Computed values

Compound & Symmetry & Case & Method & Result \\
\hline
orthorhombic CsCuZrTe$_3$ & Cmcm & - & HSE06 & calculated least direct gap 0.20 eV \\
triclinic Hg$_7$O$_6$Cl$_2$ & P$\bar{1}$ & pH: 7 & a Pourbaix diagram (r2SCAN+rVV10, with tabulated energies of ions and oxides) & driving force to decompose in water at pH 7 and 1.23 V 0.12 eV per atom; share of its atoms other than O and H that dissolve or leave as gas at pH 7 and 1.23 V 100 %; volume of the solids with oxygen that it turns into at pH 7 and 1.23 V, over its own 0.0 \\